Simulation summary

SevenNet-l3i5+D3(BJ) (machine-learned potential) gives CeCuGeH (P3̄m1, no. 164) a stiffness matrix element C44 of 47.00 GPa, a Poisson's ratio (Voigt–Reuss–Hill average) of 0.324, a longitudinal sound velocity v_l (polycrystalline) of 4.694 km/s, a v_t (polycrystal) of 2.396 km/s and an elastic-constant Debye temperature T_D of 321.4 K.
r²SCAN gives CsH2PO4 (P21/m) (-1.5% uniaxial strain along [001]) an atomic volume of 14.4 Å³ per atom. Experimentally, unstrained CsH2PO4 (P21/m) has a volume of 14.67 Å³/atom (diffraction).
GGA-PBE gives MnP-type nickel monosilicide (Pnma, no. 62) (-1.2% biaxial strain parallel to (100)) an atomic volume of 12.1 Å³ per atom. As measured, unstrained NiSi (Pnma) has a volume of 12.15 Å³/atom (diffraction).
GGA-PBE gives AlCu intermetallic (P4/mmm, no. 123) (-1% biaxial strain parallel to (110)) an out-of-plane strain ε_⊥ for the (110) orientation of 0.518 %.
GGA-PBEsol gives CN₃Nb₄ (Fmm2, no. 42) an atomic volume of 10.8 Å³ per atom.
GFN1-xTB (tight binding) gives W3MoS8 (Pmm2) (-0.8% biaxial strain in the (010) plane) an atomic volume of 16.9 Å³ per atom.
GGA-PBE predicts that the strontium titanium ruthenium oxide Sr₂TiRuO₆ (P4/mmm, no. 123) (uniaxial strain ∥ [100]: -3%) has a unit cell dimension c of 3.917 Å, a mass per unit volume of 5.769 g/cm3, a mean nearest-neighbour distance of 2.105 Å, a min. O–1NN distance of 1.946 Å, a distance from O to its farthest first-shell neighbor of 1.984 Å and an average transverse strain of 0.859 %.
GGA-PBE predicts that GeOs₃Si₂V₃ (Ima2, no. 46) has a lattice parameter along the a axis of 7.168 Å, a b-axis lattice constant of 11.10 Å and a unit cell dimension c of 6.390 Å.
GFN1-xTB (tight binding) predicts that zinc-blende BeSe (F-43m) (+1% uniaxial strain along [110]) has an atomic volume of 17.1 Å³ per atom.
DFT-LDA predicts that the silver lanthanum niobium oxide AgLaNb₂O₇ (I4̄m2, no. 119) (pressurized to 2.5 GPa) has an atomic volume of 13.7 Å³ per atom. Measurements on AgLaNb2O7 (I41/acd) at ambient pressure find a volume of 14.63 Å³/atom (diffraction).
PBE+U gives the strontium calcium nickel fluoride Sr₂Ca₂Ni₃F₁₄ (P6̄2m, no. 189) a highest spin magnetic moment among all atomic sites of 1.840 μ_B.
PET-OMAD-S (machine-learned potential) predicts that Hg₃SeTe₂ (P3m1, no. 156) has a lowest q = 0 optical phonon frequency ν_opt (minus sign if imaginary) of 14.69 cm⁻¹.
revPBE predicts that alpha-quartz SiO2 (P3221) (remark: doubtful: it includes the strain energy of another functional's geometry) has a ΔE_f of -2.69 eV atom⁻¹. Measurements on it find a formation enthalpy of -910.94 kJ/mol (alpha quartz).
GGA-PBE predicts that CoCu (P-6m2) has a total magnetic moment per atom of 0.81 μB per atom.
revPBE predicts that Au₄PdIn₂Sn intermetallic (Pmm2, no. 25) has a calculated energy gap of 0.00 eV.
GGA-PBEsol gives ordered Mg₀.₇₅Zn₀.₂₅O (P4/mmm, no. 123) (pressurized to 10 GPa) a lattice parameter along the a axis of 2.938 Å, a unit cell dimension c of 8.299 Å, a mass per unit volume of 4.688 g/cm3, a mean nearest-neighbour distance of 2.065 Å, a min. O–1NN distance of 2.051 Å and a distance from O to its farthest first-shell neighbor of 2.099 Å.